We ran optB88-vdW on Mo1 Rh1 Ta2 in P4/mmm and found that its electronic DOS in a window of about ±0.2 eV centered on the Fermi energy is 0.697 states/eV per atom and its ⟨v_F⟩ is 4.229 10⁵ m/s.
We ran AM05 on Ag2 Br1 Cl3 Na2 in P4/mmm and found that its average volume per atom is 22.3 Å³/atom.
We ran PBEsol on Cu1 In1 Ni2 in P4/mmm and found that its resistivity ρ at 300 K is 7.5 μΩ·cm.
When Cr5 Te1 in Cmmm (under 8 GPa) is calculated with HSE06, the calculated bandgap energy is 0.00 eV.
When Se6 Sn1 Ti1 Zr1 in P3m1 (uniaxially strained by +0.5% along [0001]) is calculated with HSE06+D3, the average volume per atom is 25.1 Å³/atom.
When Cl6 Ge1 K2 Zn1 in R3 ((10-10) in-plane biaxial strain of +3%, no out-of-plane cell relaxation) is calculated with GLLB-SC, the calculated bandgap energy is 6.30 eV.
We ran LDA on Cd1 Sr4 in Pm-3m and found that its calculated bandgap energy is 0.00 eV.
We ran r2SCAN on Cu3Au-type HfPt3 (-0.75% biaxial strain parallel to (001)) and found that its average volume per atom is 16.0 Å³/atom. Measurements on unstrained HfPt3 (P63/mmc) find a volume of 15.83 Å³/atom (diffraction).
When Bi1 O5 Ta1 in P4/n is calculated with DD-r2SCANH+SOC, the calculated minimum vertical band gap is 2.522 eV.
When ScZrGa in I4mm is calculated with r2SCAN, the electronic DOS in a window of about ±0.2 eV centered on the Fermi energy is 0.662 states/eV per atom, the ⟨v_F⟩ is 3.600 10⁵ m/s, the Voigt–Reuss–Hill shear modulus is 42.92 GPa, the VRH Young's modulus is 111.2 GPa, the elastic stiffness constant C11 is 147.0 GPa and the elastic stiffness constant C12 is 43.14 GPa.
When Al1 Ga1 Lu4 Pt4 in C2/m is calculated with MS-B86bl (remark: doubtful: it includes the strain energy of another functional's geometry), the formation energy is -1.16 eV per atom.
When Na6 O1 Po2 in P-3m1 is calculated with DD-r2SCANH, the calculated bandgap energy is 2.10 eV.
When Au2 Ba1 Ga2 in I4/mmm (uniaxially strained by +2.25% along [001]) is calculated with PBEsol, the minimum optical phonon frequency ω_min at the Γ point (imaginary modes negative) is 58.30 cm⁻¹.
When Cd1 Si1 Sr1 in I-4m2 is calculated with PBEsol, the elastic stiffness constant C33 is 116.0 GPa, the elastic stiffness constant C44 is 29.16 GPa, the ħω_p (directional average) is 3.194 eV, the in-plane Drude plasma frequency is 3.468 eV, the c-axis unscreened plasma energy is 2.559 eV and the product of resistivity and electron mean free path, averaged over directions is 22.12 10⁻¹⁶ Ω m².
When Mg4La2AlInO2 in I4/mmm is calculated with HSE06 (remark: without LO-TO splitting), the maximum zone-center phonon frequency (no LO-TO splitting) is 440 cm⁻¹.
We ran PBEsol on Bi1 O8 V2 Y1 in I-4m2 and found that its average volume per atom is 13.7 Å³/atom.
When Au2 Cs3 I1 in P4/mmm is calculated with vdW-DF3-opt1, the formation energy is -0.85 eV per atom.
When ordered Mg0.25Cd0.75F2 in Immm is calculated with HSE06 (remark: doubtful: it includes the strain energy of another functional's geometry), the formation energy referenced to the P42/mnm phases of MgF2 and CdF2 is 20.40 meV atom⁻¹.
When Gd1 O4 V1 in P4/nbm (uniaxially strained by -1% along [110]) is calculated with HISS, the calculated bandgap energy is 4.56 eV.
When Br2 V1 in P-3m1 is calculated with LDA+U, the net spin moment is 1.00 μB/atom.
We ran PBEsol on ordered AlP0.8Sb0.2 in Imm2 (in the Ga5P4Sb lattice) and found that its minimum optical phonon frequency ω_min at the Γ point (imaginary modes negative) is 62.88 cm⁻¹.
When rock salt SrS in Fm-3m (uniaxially strained by +0.8% along [111]) is calculated with mBEEF, the average volume per atom is 28.2 Å³/atom. In experiments on unstrained SrS (Fm-3m), the volume is 27.14 Å³/atom (diffraction).
When tetragonal copper nitroprusside (FeCuC5N6O) (+1.2% biaxial strain parallel to (001)) is calculated with SevenNet-l3i5+D3(BJ) (machine-learned potential) (remark: doubtful: it relaxed to a cell whose proportions differ from the given one's by over 8%), the average volume per atom is 18.5 Å³/atom.
We ran MACE-MPA-0 (machine-learned potential) on Ag1 I4 Li2 Na1 in I-42m (uniaxially strained by -3% along [110]) and found that its average volume per atom is 37.1 Å³/atom.